Computed values

Formula	Space group	System	Theory	Calculated lowest direct bandgap [eV]	observed
CdZnSSe	P3m1	at p = 6 GPa	PBE0	2.533	Cd0.5Zn0.5S0.5Se0.5 (wurtzite, P63mc): band gap = 2.45 eV (film, 300 K, optical transmission)
P2O3	Pccn	-	DFT (PBEsol)	2.191	-
HfGeO4	P-4m2	cell parameters taken from HfZrO4	B3LYP	1.691	-
Ge3Si11	Imm2	+3% [100] uniaxial strain	DFT (PBE)	0.204	-
AlBNP	P-6m2	-	PBE+D3(BJ)	0.911	-
Ga3P2Sb	P3m1	-	HSE06 hybrid DFT	0.530	Ga3P2Sb (alloy, F-43m): band gap = 1.65 eV (film)
SnSi2O6	C222	cell parameters taken from GeSi2O6	PBE0@PBE	5.981	-
Cd4Pb2S5Te	P3m1	-	HSE03	1.677	-
PbSb2Te4	-	freestanding sheet	HSE06@PBE	1.325	-
NaCsGeCl6	F-43m	biaxially strained by +1.6% in the (110) plane	HSE06@PBE	2.786	-
In2TlScCl6	Fm-3m	at p = 8 GPa	DFT (PBE)	1.743	-
ordered CdS0.5Se0.5	P3m1	biaxially strained by -3% in the (0001) plane	DFT (PBE)	0.556	-